- tungsten molybdenum oxide (WMoO4) in Cmmm, (100)-oriented surface, 7.0 Å film: DFT (PBEsol) ⟨dNN⟩ 1.920 Å, slab thickness between the outermost nuclei 6.973 Å, minimum interatomic distance 1.832 Å
- Bi2SSeTe in R3m: HSE06@PBE calculated Eg (direct) 1.286 eV
- scandium aluminum nitride (Sc2AlN3) in P2/m, Ti_Sc defect (site 2 of 3), 1 in 8: DFT (PBE) unit-cell edge length a 5.365 Å, b-axis lattice constant 3.080 Å, length of lattice vector c 7.561 Å, ⟨dNN⟩ (dopant site, 6-fold coordination) 2.131 Å, volume change per atom -2.059 %
- Co4NiSi10 in C2/m: r²SCAN+rVV10 density of states N(E) averaged over approximately EF ± 0.4 eV 0.259 states/eV per atom
- L12 MnPt3 (111) surface in Pm-3m, 4.5 Å film: revPBE (remark: doubtful: it includes the strain energy of another functional's geometry) surface formation energy 1.38 J/m^2
- magnesium tin nitride (MgSnN2) in R3m: MS2 (remark: doubtful: the k-points may have missed a band edge, or a crossing of bands) calculated max. energy gap near EF 0.328 eV [observed: MgSnN2 (alloy, Fm-3m): band gap = 2.3 eV]
- fluorite-type CoSi2 (311) surface in Fm-3m, 9.6 Å film: RPBE E_vac − EF 4.58 eV [observed: CoSi2 (Fm-3m): work function = 4.4 eV (approximate mid-value of reported values)]
- Bi2Te2S in R3m, free-standing 2D crystal, 1 layer: HSE06@PBE (remark: doubtful) E_vac − E_CBM 3.86 eV
- demicheleite-(Br) (BiSBr) in Pnma, Te_Br defect, 25% Te: PBE+D3(BJ) net spin magnetization integrated over the cell 1 Bohr magnetons, largest local magnetic moment (spin contribution) 0.321 Bohr magnetons
- platinum gold aluminum phosphide (Pt10AuAlP2) in Pmmm, v_P (q = 0) defect, 28-atom cell: DFT (PBE) avg. 1NN radial relaxation around the defect (+ outward, − inward) -0.055 Å, largest displacement magnitude among host-lattice atoms 0.085 Å
- Co3Ag intermetallic in Pm-3m: EAM (force field) bulk modulus B0 160 GPa
- ThAl4C4 in I4/m: r²SCAN+SOC density of states N(E) averaged over approximately EF ± 0.4 eV 0.065 states/eV per atom
- K2CdZnBi2 intermetallic in P-6m2: DFT (PBEsol) cell volume per atom 34.8 Å3/atom
- ZrSeTe in P-6m2, Te_Se (q = 0) defect, 24-atom cell: PBE+D3(BJ) density of states N(E) averaged over approximately EF ± 0.4 eV 0.530 states/eV per atom
- wurtzite LiF in P63mc, O substituting for F, 1 in 18: r2SCAN meta-GGA net spin magnetization integrated over the cell 1 Bohr magnetons, largest local magnetic moment (spin contribution) 0.725 Bohr magnetons
- InGa2Al2As5 in Cm: r2SCAN meta-GGA (remark: doubtful: it includes the strain energy of another functional's geometry) enthalpy of formation -0.50 eV atom⁻¹
- tetragonal rutile VO2, Va_O (q = 0) defect, 24-atom cell: DFT (PBEsol) avg. 1NN radial relaxation around the defect (+ outward, − inward) 0.324 Å, largest displacement magnitude among host-lattice atoms 0.383 Å
- Cs2TlGaCl3F3 in R3m: r2SCAN meta-GGA (remark: doubtful: it includes the strain energy of another functional's geometry) Cs2Tl2Cl3F3–Cs2Ga2Cl3F3 mixing energy (R3m endmembers as reference) 168.4 meV per atom
- HfTeS2, sheet: DFT (PBEsol) density of states N(E) averaged over approximately EF ± 0.4 eV 0.098 states/eV per atom
- wurtzite BP (10-10) surface, 16.6 Å film: HSEsol E_vac − E_CBM 4.22 eV
- anti-NiAs-type NbN, C_N defect, 1 in 18: DFT (PBEsol) substitution energy E_sub 1.39 eV
- Ni3Cu3Al2 in P-4m2: DFT (PBEsol) density of states N(E) averaged over approximately EF ± 0.4 eV 0.382 states/eV per atom
- cobalt nickel silicide (CoNi3Si8) in Pmmm, As_Si defect (next to 4 Ni), 1 in 16: DFT (PBE) density of states N(E) averaged over approximately EF ± 0.4 eV 0.232 states/eV per atom
- rock-salt SrO (110) surface, 9.1 Å film: DFT-LDA ionization energy 3.38 eV
- WMoN2 in P3m1, C substituting for N (site 4 of 4), 1 in 16: DFT (PBEsol) (remark: doubtful: it includes the strain energy of another functional's geometry) substitution energy E_sub 0.96 eV
- zirconium titanium oxide (ZrTi3O8) in Cmmm, (100)-oriented surface, 9.7 Å film: revPBE calculated energy gap 1.59 eV
- Sn2S3Se in R-3m, Br_Se defect, 1 in 4: DFT (PBEsol) substitution energy E_sub -0.42 eV
- tetragonal LaNbO4 (001) surface, 5.9 Å film: r2SCAN meta-GGA surface formation energy 0.77 J/m^2
- wurtzite CdSe, P_Se defect, 1 in 18: DFT (PBEsol) (remark: doubtful) net spin magnetization integrated over the cell 0.198 Bohr magnetons, largest local magnetic moment (spin contribution) 0.034 Bohr magnetons
- strontium barium rhodium oxide (SrBaRhO4) in I4mm: DFT (PBE) (remark: doubtful) cell volume per atom 14.9 Å3/atom
- Si2CGe in Pmn21: PET-OMat-S (machine-learned potential) cell volume per atom 15.1 Å3/atom
- epsilon-InSe in P-6m2, sheet, 1 layer: rSCAN ionization energy 6.34 eV